## Cr$_3$Se$_4$, atomically thin sheet
WC results
magnetic moment: 1.43 μB/atom

## Al$_3$ScLa$_2$O$_9$ (Cmmm), at 8 gigapascals
r²SCAN results
theoretical bandgap energy: 2.65 eV

## BeHg$_4$Te$_5$ (Imm2)
LDA results
formation energy: -0.16 eV/atom

## NbTiSr$_2$O$_6$ (P4/mmm), [001] axis strained uniaxially by +2.4%
PET-MAD-S 1.6 (machine-learned potential) results
atomic volume: 12.8 Å3/atom

## GeSi2 (P3m1), -2.4% biaxial strain in the (11-20) plane
GGA-PBEsol results
atomic volume: 20.1 Å3/atom

## LuPdGe (P63mc)
AM05 results
formation energy: -0.92 eV/atom

## ordered SbTe$_{0.5}$Se$_{0.5}$ (P3m1)
HSE results
theoretical E$_g$ (direct): 0.231 eV

## YNa$_2$Te$_2$F (Cmmm)
WC results
bulk elastic modulus: 38 GPa

## ordered Zr$_{0.5}$Hf$_{0.5}$O$_2$ (C2/m)
r²SCAN results
theoretical E$_g$ (direct): 4.924 eV

## Sr2ZrTiO6 (I4/m), -1.5% biaxial strain in the (110) plane
rigid-ion Morse (force field) results
ΔE vs. the undeformed cell: 6.084 meV atom⁻¹
average of the two in-plane principal stresses (tension taken as positive): -5.111 GPa

## orthorhombic tridymite (SiO2) (C2221), +1.5% uniaxial strain along [100], other dimensions held
PBE+D3(BJ) results
theoretical E$_g$ (direct): 5.631 eV
observed: unstrained SiO2 (P42/mnm): optical gap = 8.75 eV (single crystal, 290 K, optical absorption threshold)

## hexagonal diamond Si (P63/mmc)
modified Tersoff (force field) results
remark: without LO-TO splitting
highest phonon wavenumber at q = 0 (without LO–TO splitting): 614 cm-1
observed: highest zone-centre phonon = 516 cm⁻¹ (4-layer polytype, powder, Raman at room temperature)

## Al5P3As2 (Imm2)
GFN1-xTB (tight binding) results
remark: without LO-TO splitting
highest phonon wavenumber at q = 0 (without LO–TO splitting): 417 cm-1

## Cu$_6$NbTi (Pmm2)
PET-OMAD-S (machine-learned potential) results
formation energy: -0.02 eV/atom

## Al$_3$GaZn$_2$O$_8$ (Cm)
GGA-PBE results
theoretical E$_g$ (direct): 2.193 eV

## Zn$_2$MnBa (P4/mmm), FM ordering
GGA-PBEsol results
atomic volume: 20.3 Å3/atom

## magnesium metagermanate (MgGeO$_3$) (R32)
GGA-PBEsol results
theoretical bandgap energy: 2.98 eV
observed: MgGeO3 (Pbca): optical gap = 5.68 eV (polycrystal, 295 K, diffuse reflectance)

## PtCr$_2$Se$_2$Te$_4$ (P3m1)
r²SCAN results
remark: doubtful: it includes the strain energy of another functional's geometry
formation energy: -0.47 eV/atom

## ordered Ge$_{0.5}$Si$_{0.5}$O$_2$ (P2), [001] axis strained uniaxially by -1%
r²SCAN results
remark: doubtful
hole effective mass (harmonic mean over directions): 4.513 m_0

## TlGaSeTe (Amm2)
GGA-PBE results
formation energy: -0.46 eV/atom

## In$_3$PAs$_2$ (I$\bar{4}$m2)
MACE-MPA-0 (machine-learned potential) results
atomic volume: 28.6 Å3/atom

## ordered Si$_{0.5}$Ge$_{0.5}$ (P$\bar{6}$m2), (10$\bar{1}$0) biaxial strain, ε = -1.5%
HSE06@PBE results
theoretical E$_g$ (direct): 0.930 eV

## Zn$_3$CdSe$_2$Te$_2$ (Pm)
HSE06@PBE results
theoretical E$_g$ (direct): 1.416 eV

## scandium chromite (ScCrO$_3$) (P4mm), at 6 gigapascals
r²SCAN results
magnetic moment: 0.60 μB/atom

## WMoS2Te2 (P-6m2)
r²SCAN results
remark: doubtful: so small a gap may close between the k-points
theoretical bandgap energy: 0.02 eV

## GaInPAs (Pmn2$_1$)
GGA-PBE results
atomic volume: 25.0 Å3/atom

## Ga$_3$In$_3$NAs$_5$ (Pm), [001] axis strained uniaxially by -1.6%
GGA-PBEsol results
ΔE vs. the undeformed cell: 2.220 meV atom⁻¹
uniaxial normal stress (compression negative): -1.888 GPa

## TiW2 (P-3m1)
GGA-PBEsol results
ρλ perpendicular to the c-axis: 6.438 10⁻¹⁶ Ω m²
product of resistivity and electron mean free path along the c direction: 7.190 10⁻¹⁶ Ω m²

## Sb (Im-3m)
PBE+SOC results
atomic volume: 27.9 Å3/atom
observed: Sb (R-3m): volume = 29.99 Å³/atom (78 K, diffraction)

## Mn$_{11}$W$_6$B$_5$ (C2/m)
GGA-PBE results
formation energy: -0.19 eV/atom

## Hf2SiGeO8 (Imm2)
SevenNet-0+D3(BJ) (machine-learned potential) results
Hill-averaged shear modulus G$_H$: 93.65 GPa
E$_{Hill}$: 244.9 GPa
Poisson's ratio from the Hill-averaged bulk and shear moduli: 0.307
v$_L$ (polycrystal): 6.649 km/s
isotropic aggregate V$_S$: 3.506 km/s
θ$_D$ from elastic constants: 530.6 K

## ordered InCl$_{0.5}$I$_{0.5}$ (Amm2), (001) biaxial strain, ε = +1.2%
rVV10 results
atomic volume: 35.1 Å3/atom